Al4PAs3 [R3m] (-1% biaxial strain in the (0001) plane) was studied in PET-OMAD-S (machine-learned potential), where its mean atomic volume equals 22 Å³ per atom.
Nb8Ag [I4/mmm] was studied in GGA-PBEsol, where its mean atomic volume equals 18 Å³ per atom.
In3Al3PSb5 [P3m1] was studied in GGA-PBEsol, where its mean atomic volume equals 30 Å³ per atom.
Within rev-vdW-DF2, MgLaAg2Zn2 [P-3m1] is found to have a mean atomic volume of 21 Å³ per atom.
Pb2SiGe3 [Cm] (at 2 GPa) was studied in GGA-PBEsol, where its mean atomic volume equals 27 Å³ per atom.
Within r2SCAN+D3(BJ), ClI [P2_1/c] is found to have a mean atomic volume of 39 Å³ per atom.
InGe [Fd-3m] was studied in DFT-LDA, where its mean atomic volume equals 21 Å³ per atom.
Within SG4, CaYCuS3 [C2/m] is found to have a mean atomic volume of 20 Å³ per atom.
ZrFe4Au [F-43m] (-1% biaxial strain in the (001) plane) was studied in HSE06 hybrid DFT, where its mean atomic volume equals 15 Å³ per atom.
Mg2CdZnTe4 [Amm2] was studied in r2SCAN+D3(BJ), where its mean atomic volume equals 32 Å³ per atom.
Within DFT-LDA, Sn2Ge3SeTe4 [Imm2] is found to have a mean atomic volume of 27 Å³ per atom.
Within GGA-PBEsol, CaScAs [P4/nmm] is found to have a mean atomic volume of 23 Å³ per atom.
Within r2SCAN meta-GGA, AgGa2Ge [P4/mmm] (remark: doubtful: it relaxed to a cell whose proportions differ from the given one's by over 8%) is found to have a mean atomic volume of 18 Å³ per atom.
Mg3Zr [P4/mmm] was studied in DFT-LDA, where its mean atomic volume equals 21 Å³ per atom.
BaPt2Au4 [I4/mmm] was studied in MACE-MPA-0 (machine-learned potential), where its mean atomic volume equals 21 Å³ per atom.
A15 Ta3Au [Pm-3n] (+1% biaxial strain in the (001) plane) was studied in HSE06 hybrid DFT, where its mean atomic volume equals 18 Å³ per atom. Experiment gives unstrained Ta3Au (Pm-3n) a volume of 17.78 Å³/atom (diffraction).
Within SevenNet-0 (machine-learned potential), Pd3Cu5 [Cmmm] (+0.8% uniaxial strain along [001]) is found to have a mean atomic volume of 13 Å³ per atom.
Ti2PtPdGa2 [P-6m2] was studied in GGA-PBEsol, where its mean atomic volume equals 15 Å³ per atom.
Within HISS, MnPtCu2 [I4/mmm] is found to have a mean atomic volume of 14 Å³ per atom.
Within WC, B1 AlN (+1.2% biaxial strain in the (001) plane) is found to have a mean atomic volume of 8 Å³ per atom. Measurements on unstrained AlN (P63mc) find a volume of 10.43 Å³/atom (diffraction).
Within r2SCAN-L, Cs3TlF4 [R3m] is found to have a mean atomic volume of 26 Å³ per atom.
ZrTiHf2O8 [Immm] was studied in GGA-PBEsol, where its mean atomic volume equals 12 Å³ per atom.
Within MACE-MPA-0 (machine-learned potential), Cu3Au-type Ni3In (-2.4% uniaxial strain along [001]) is found to have a mean atomic volume of 13 Å³ per atom.
LaNaOSe [P4/nmm] was studied in MS1, where its mean atomic volume equals 21 Å³ per atom.